Calculated properties

With DFT-r2SCAN, we obtain for YAg7Al5 (Imm2) (remark: metallic, and in good metals electrons carry most of the heat) a bulk modulus divided by modulus of rigidity of 2.33, a longitudinal speed of sound of 4.70 km s⁻¹, a S-wave velocity V$_S$ of 2.46 km s⁻¹, a Debye-averaged speed of sound of 2.75 km s⁻¹, a characteristic Debye temperature Θ of 316 K and a minimum lattice contribution to the thermal conductivity of 0.80 W/m·K.
With DFT-r2SCAN, we obtain for barium aluminum germanide (Ba$_2$Al$_2$Ge$_3$) (C2/m) (remark: metallic, and in good metals electrons carry most of the heat) a bulk modulus divided by modulus of rigidity of 1.64, a longitudinal speed of sound of 4.19 km s⁻¹, a S-wave velocity V$_S$ of 2.43 km s⁻¹, a Debye-averaged speed of sound of 2.70 km s⁻¹, a characteristic Debye temperature Θ of 266 K and a minimum lattice contribution to the thermal conductivity of 0.55 W/m·K.
With DFT-r2SCAN, we obtain for scandium ruthenium silicide (ScRu$_2$Si) (Cmcm) (remark: metallic, and in good metals electrons carry most of the heat) a bulk modulus divided by modulus of rigidity of 2.20, a longitudinal speed of sound of 6.31 km s⁻¹, a S-wave velocity V$_S$ of 3.36 km s⁻¹, a Debye-averaged speed of sound of 3.75 km s⁻¹, a characteristic Debye temperature Θ of 455 K and a minimum lattice contribution to the thermal conductivity of 1.2 W/m·K.
Calculations on praseodymium nickel zirconium oxide (Pr$_2$NiZrO$_6$) (P2$_1$/c) with r2SCAN+U yield a bulk modulus divided by modulus of rigidity of 2.30, a longitudinal speed of sound of 6.22 km s⁻¹, a S-wave velocity V$_S$ of 3.26 km s⁻¹, a Debye-averaged speed of sound of 3.65 km s⁻¹, a characteristic Debye temperature Θ of 462 K and a minimum lattice contribution to the thermal conductivity of 1.3 W/m·K.
Calculations on intermetallic Sr$_2$Al (C2/m) with DFT-r2SCAN (remark: metallic, and in good metals electrons carry most of the heat) yield a bulk modulus divided by modulus of rigidity of 1.64, a longitudinal speed of sound of 3.61 km s⁻¹, a S-wave velocity V$_S$ of 2.10 km s⁻¹, a Debye-averaged speed of sound of 2.33 km s⁻¹, a characteristic Debye temperature Θ of 199 K and a minimum lattice contribution to the thermal conductivity of 0.36 W/m·K.
With DFT-r2SCAN, we obtain for BaW$_2$TeO$_9$ (P2$_1$) a bulk modulus divided by modulus of rigidity of 1.81, a longitudinal speed of sound of 3.98 km s⁻¹, a S-wave velocity V$_S$ of 2.24 km s⁻¹, a Debye-averaged speed of sound of 2.50 km s⁻¹, a characteristic Debye temperature Θ of 307 K and a minimum lattice contribution to the thermal conductivity of 0.81 W/m·K.
With DFT-r2SCAN, we obtain for intermetallic Zr$_5$Fe$_2$Pt (I4/mcm) (remark: metallic, and in good metals electrons carry most of the heat) a bulk modulus divided by modulus of rigidity of 7.81, a longitudinal speed of sound of 4.09 km s⁻¹, a S-wave velocity V$_S$ of 1.35 km s⁻¹, a Debye-averaged speed of sound of 1.54 km s⁻¹, a characteristic Debye temperature Θ of 171 K and a minimum lattice contribution to the thermal conductivity of 0.53 W/m·K.
Calculations on selenium (Se) (P3$_2$21) with r2SCAN+rVV10 yield a bulk modulus divided by modulus of rigidity of 1.95, a longitudinal speed of sound of 2.47 km s⁻¹, a S-wave velocity V$_S$ of 1.36 km s⁻¹, a Debye-averaged speed of sound of 1.52 km s⁻¹, a characteristic Debye temperature Θ of 148 K and a minimum lattice contribution to the thermal conductivity of 0.31 W/m·K. When Se (amorphous) is measured, the longitudinal speed of sound is 1.83 km/s and the transverse speed of sound is 0.96 km/s (290 K). When Se (γ) is measured, the Debye temperature is 152 K (calorimetric).
Calculations on Heusler Pd$_2$MnAl (Fm$\bar{3}$m) with DFT-r2SCAN (remark: metallic, and in good metals electrons carry most of the heat) yield a bulk modulus divided by modulus of rigidity of 3.76, a longitudinal speed of sound of 4.99 km s⁻¹, a S-wave velocity V$_S$ of 2.21 km s⁻¹, a Debye-averaged speed of sound of 2.49 km s⁻¹, a characteristic Debye temperature Θ of 304 K and a minimum lattice contribution to the thermal conductivity of 0.88 W/m·K.
Calculations on Au2MnIn (Fm-3m) with DFT-r2SCAN (remark: metallic, and in good metals electrons carry most of the heat) yield a bulk modulus divided by modulus of rigidity of 6.94, a longitudinal speed of sound of 3.22 km s⁻¹, a S-wave velocity V$_S$ of 1.12 km s⁻¹, a Debye-averaged speed of sound of 1.27 km s⁻¹, a characteristic Debye temperature Θ of 144 K and a minimum lattice contribution to the thermal conductivity of 0.44 W/m·K.
Calculations on intermetallic YTi$_6$Sn$_4$ (R$\bar{3}$m) with DFT-r2SCAN (remark: metallic, and in good metals electrons carry most of the heat) yield a bulk modulus divided by modulus of rigidity of 1.85, a longitudinal speed of sound of 5.23 km s⁻¹, a S-wave velocity V$_S$ of 2.93 km s⁻¹, a Debye-averaged speed of sound of 3.26 km s⁻¹, a characteristic Debye temperature Θ of 356 K and a minimum lattice contribution to the thermal conductivity of 0.83 W/m·K.
With DFT-r2SCAN, we obtain for 8H-silicon carbide a bulk modulus divided by modulus of rigidity of 1.12, a longitudinal speed of sound of 12.4 km s⁻¹, a S-wave velocity V$_S$ of 7.94 km s⁻¹, a Debye-averaged speed of sound of 8.72 km s⁻¹, a characteristic Debye temperature Θ of 1192 K and a minimum lattice contribution to the thermal conductivity of 3.3 W/m·K. Experimentally, SiC (3C, F-43m) has a Debye temperature of 1200 K (300 K). Experimentally, SiC (phase not stated) has a longitudinal speed of sound of 11.94 km/s (typical polycrystalline ceramic, density 3.16 g/cm3) and a transverse speed of sound of 7.74 km/s (ceramic, SiC-B grade, density 3.23 g/cm3).
With r2SCAN+U, we obtain for Ca$_3$Mn$_2$Si$_3$O$_{12}$ (I4$_1$/a) a bulk modulus divided by modulus of rigidity of 2.33, a longitudinal speed of sound of 7.82 km s⁻¹, a S-wave velocity V$_S$ of 4.08 km s⁻¹, a Debye-averaged speed of sound of 4.57 km s⁻¹, a characteristic Debye temperature Θ of 612 K and a minimum lattice contribution to the thermal conductivity of 1.8 W/m·K.
With r2SCAN+rVV10, we obtain for barium gold sulfide (BaAuS$_6$) (P$\bar{1}$) a bulk modulus divided by modulus of rigidity of 1.61, a longitudinal speed of sound of 3.38 km s⁻¹, a S-wave velocity V$_S$ of 1.97 km s⁻¹, a Debye-averaged speed of sound of 2.19 km s⁻¹, a characteristic Debye temperature Θ of 225 K and a minimum lattice contribution to the thermal conductivity of 0.49 W/m·K.
Calculations on L12 ytterbium trialuminide with DFT-r2SCAN (remark: metallic, and in good metals electrons carry most of the heat) yield a bulk modulus divided by modulus of rigidity of 1.06, a longitudinal speed of sound of 5.49 km s⁻¹, a S-wave velocity V$_S$ of 3.55 km s⁻¹, a Debye-averaged speed of sound of 3.89 km s⁻¹, a characteristic Debye temperature Θ of 438 K and a minimum lattice contribution to the thermal conductivity of 1.0 W/m·K. In experiments on YbAl3 (Pm-3m), the longitudinal speed of sound is 5.88 km/s (polycrystal, 295 K, resonant ultrasound spectroscopy), the transverse speed of sound is 3.67 km/s (polycrystal, 295 K, resonant ultrasound spectroscopy) and the Debye temperature is 453 K (polycrystal, from elastic constants, room-temperature sound speeds from resonant ultrasound spectroscopy).
Calculations on AgAlP$_2$Se$_6$ (C2) with r2SCAN+rVV10 yield a bulk modulus divided by modulus of rigidity of 1.86, a longitudinal speed of sound of 3.39 km s⁻¹, a S-wave velocity V$_S$ of 1.90 km s⁻¹, a Debye-averaged speed of sound of 2.11 km s⁻¹, a characteristic Debye temperature Θ of 219 K and a minimum lattice contribution to the thermal conductivity of 0.49 W/m·K.